Calculated properties

* In2AlSb3 (space group P3m1), -2% uniaxial strain along [11-20]: DFT-LDA avg. transverse strain εT 0.555 %
* O6 Sn1 Sr2 Ti1 (space group P4/mmm, #123): SevenNet-0 (machine-learned potential) cell volume per atom 13 Å3/atom
* alpha-LaB3O6, (001)-plane biaxial strain: +1.2%: HSE06@PBE calculated minimum direct energy gap 7.962 eV
* Cr1 N2 W1 (space group P-3m1, #164): GGA-PBEsol (remark: doubtful: it includes the strain energy of another functional's geometry) E − E(P63/mmc ordering) 41.79 meV/atom
* P2 Zr1 (space group P6/mmm, #191): GGA-PBEsol near-Fermi-level density of states (DOS, window half-width ≈ 0.2 eV) 0.592 states/eV per atom, average vF 6.912 10⁵ m/s
* N5 Nb1 Ti4 (space group I4/m, #87), (001)-plane biaxial strain: -1.5%: GFN1-xTB (tight binding) elastic strain energy 5.282 meV/atom, mean in-plane normal stress in the tension-positive convention -7.329 GPa
* Ni1 O6 Pb2 W1 (space group Fm-3m, #225): r²SCAN electron effective mass 2.19 m0
* WZ InAs: r²SCAN cell volume per atom 29 Å3/atom; vs experiment: InAs (F-43m): volume = 27.79 Å³/atom (diffraction)
* gamma-InSe (space group R3m), -2% uniaxial strain along [11-20]: PBE+D3(BJ) cell volume per atom 29 Å3/atom
* Ir2NiGe2Si (space group P3m1), on the lattice of Co2NiGe2Si: GGA-PBEsol mean distance to the closest neighbouring atom 2.398 Å, avg. NN distance at the Ir site (14 neighbors) 2.641 Å
* In6 Se7 (space group P2_1/m, #11): PET-OMat-S (machine-learned potential) (remark: without LO-TO splitting) maximum zone-center phonon frequency (no LO-TO splitting) 203 1/cm
* Bi2 Cd1 (space group I4_122, #98): GGA-PBEsol cell volume per atom 33 Å3/atom
* Sb4 Se3 Te3 (space group P-1, #2), (001)-plane biaxial strain: -1%: PET-OMat-S+D3(BJ) (machine-learned potential) cell volume per atom 29 Å3/atom
* As2 Ba1 Co1 Pt1 (space group I-4m2, #119), at the lattice parameters of BaCoNiAs2: GGA-PBEsol (remark: doubtful) magnetic moment 0.2 μB/atom
* CoRu3Si8 (space group Pmmm), on the lattice of CoNi3Si8: GGA-PBE near-Fermi-level density of states (DOS, window half-width ≈ 0.4 eV) 0.436 states/eV per atom
* Ga1 Te1, two-dimensional structure: GGA-PBE average in-plane Young's modulus of the sheet 52.84 N/m
* Ge (space group Im-3m, #229), at p = 0.5 GPa: SCAN cell volume per atom 18 Å3/atom; vs experiment: Ge (Fd-3m) at ambient pressure: volume = 22.64 Å³/atom (298 K, diffraction)
* yavapaiite-type BaMoP2O8, (001)-plane biaxial strain: -1%: GGA-PBEsol maximum distance from P to its first-shell neighbors 1.559 Å, lattice strain perpendicular to the (001) planes 0.841 %
* N1 Nb1 O1 (space group I4_1md, #109), at p = 8 GPa: GGA-PBE lattice parameter a 3.909 Å, cell length c 10.05 Å, density 5.317 g cm⁻³, mean distance to the closest neighbouring atom 1.929 Å, min. O–1NN distance 1.960 Å, maximum distance from O to its first-shell neighbors 1.960 Å
* C2 Hf1 Si1 (space group P6_3mc, #186), at the lattice parameters of TiSiC2: HSE calculated bandgap energy 1.6 eV
* PbVO2S (space group P4/mmm): BLYP magnetic moment 0.2 μB/atom
* Cd1 Cl2, two-dimensional structure: GGA-PBEsol formation enthalpy -1.1 eV/atom
* Ga (space group Cmce, #64): DFT-LDA (remark: doubtful) average vF 7.834 10⁵ m/s
* hcp Au, (11-20)-plane biaxial strain: +0.8%: PET-OMat-S (machine-learned potential) (remark: without LO-TO splitting) maximum zone-center phonon frequency (no LO-TO splitting) 130 1/cm